Calculated properties

OFR2 gives Mg2Y in No. 139 a volume per atom of 25 Å³/atom. Measurements on Mg2Y (P63/mmc) find a volume of 25.47 Å³/atom (diffraction).
PBEsol predicts that ordered Cs0.5Rb0.5BiF4 in No. 5 (remark: without LO-TO splitting) has an ω_max(Γ) of 420 1/cm.
PBEsol gives Na2TiCrS4 in No. 10 (on the lattice of Na2TiCrSe4) (remark: doubtful) a density of states within about 0.2 eV of the Fermi energy of 0.400 states/eV per atom.
PET-OMat-S (machine-learned potential) gives vanadium aluminum carbide (V2AlC) in No. 166 a formation energy of -0.5 eV per atom. When V2AlC (P63/mmc) is measured, the formation enthalpy is -188.3 kJ/mol (298 K, from measured equilibrium temperature).
optB88-vdW predicts that CaZn2Ag2 in I4/mmm has a volume per atom of 20 Å³/atom.
PBEsol predicts that WV2 in Fd-3m (remark: without LO-TO splitting) has an ω_max(Γ) of 464 1/cm.
PET-MAD-S 1.6 (machine-learned potential) predicts that PbGe3Si in No. 44 (-1.5% uniaxial strain along [010]) has a volume per atom of 26 Å³/atom.
HSE06 gives TaSi2C3 in No. 156 (remark: without LO-TO splitting) an ω_max(Γ) of 817 1/cm.